With r2SCAN meta-GGA, we obtain for La4IrO7 (space group C2/m, no. 12) (at 4 gigapascals) an average volume per atom of 15.0 Å^3/atom.
Calculations on Mg2Sc2S3Te2 (space group P-3m1) with r²SCAN+D3(BJ) yield an average volume per atom of 25.7 Å^3/atom.
Calculations on molybdenum diphosphide (space group Cmc2_1, no. 36) (at 12 gigapascals) with PET-OMat-S (machine-learned potential) yield an average volume per atom of 13.9 Å^3/atom.
With HSE06 hybrid DFT, we obtain for Mg2Ge3 (space group C2/m) an average volume per atom of 19.4 Å^3/atom.
With r2SCAN meta-GGA, we obtain for Ba2MnO3 (space group P-3m1, no. 164) an average volume per atom of 17.2 Å^3/atom. Measurements on Ba2MnO3 (Cc) find a volume of 17.88 Å³/atom (diffraction).
With HISS, we obtain for FeCoPtAu5 (space group Pmm2, no. 25) an average volume per atom of 16.5 Å^3/atom.
Calculations on Nb2Mo3Se10 (space group Cm) (at 3 GPa) with rVV10 yield an average volume per atom of 20.6 Å^3/atom.
With r2SCAN meta-GGA, we obtain for open-framework elemental silicon (Si24) (+1.6% axial strain in the [001] direction) an average volume per atom of 21.9 Å^3/atom. Experiment gives unstrained Si (Fd-3m) a volume of 20.02 Å³/atom (300 K, diffraction).
With optPBE-vdW, we obtain for Zr4GaSi (space group I422, no. 97) (at 1.5 gigapascals) an average volume per atom of 19.8 Å^3/atom.
Calculations on C2I4O2Pt2 (space group C2/c, no. 15) with r²SCAN+D3(BJ) yield an average volume per atom of 28.9 Å^3/atom.
With PET-MAD-S 1.6 (machine-learned potential), we obtain for Ga4N2PSb (space group Amm2, no. 38) an average volume per atom of 17.1 Å^3/atom.
With DFT-LDA, we obtain for SrTe3 (space group P-42_1m, no. 113) an average volume per atom of 30.4 Å^3/atom.
Calculations on FeZn6 (space group Fm-3m, no. 225) (ε_biax = +3% in the (111) plane) with DFT-LDA yield an average volume per atom of 13.9 Å^3/atom.
Calculations on Ba2CaAu (space group Pmmn, no. 59) with PET-OMAD-S (machine-learned potential) yield an average volume per atom of 42.4 Å^3/atom.
Calculations on ordered Mg3PdAl0.5Ga0.5 (space group Pmm2, no. 25) (+1% axial strain in the [010] direction) with HSE06 hybrid DFT yield an average volume per atom of 19.4 Å^3/atom.
Calculations on Ti5Al (space group Cmmm, no. 65) (ε_biax = +1.6% in the (001) plane) with EAM (force field) yield an average volume per atom of 17.5 Å^3/atom.
Calculations on Si3N (space group Cmmm, no. 65) with optPBE-vdW yield an average volume per atom of 33.4 Å^3/atom.
With CHGNet 0.3.0 (machine-learned potential), we obtain for Fe13Ge3 (space group Pm-3m, no. 221) (+1.5% axial strain in the [110] direction) an average volume per atom of 11.7 Å^3/atom.
Calculations on CdHfO3 (space group R-3) (at 6 GPa) with r2SCAN meta-GGA yield an average volume per atom of 12.7 Å^3/atom.
Calculations on Ag3Cu2NiIn2 (space group R3m) (at 10 GPa) with DFT (PBEsol) yield an average volume per atom of 14.5 Å^3/atom.
Calculations on TiGaBr6 (space group R-3, no. 148) with r²SCAN+D3(BJ) yield an average volume per atom of 26.2 Å^3/atom.
With r²SCAN+rVV10, we obtain for Bi3GaS3Te3 (space group Pm, no. 6) (ε_biax = -1.2% in the (001) plane) an average volume per atom of 29.5 Å^3/atom.
With r2SCAN meta-GGA, we obtain for fcc gold (ε_biax = -1.5% in the (111) plane) an average volume per atom of 17.5 Å^3/atom. In the lab, unstrained Au (Fm-3m) shows a volume of 16.96 Å³/atom (diffraction).
With DFT (PBEsol), we obtain for Pb2OF2 (space group P4_2/nmc, no. 137) an average volume per atom of 19.0 Å^3/atom. When it is measured, the volume is 19.02 Å³/atom (diffraction).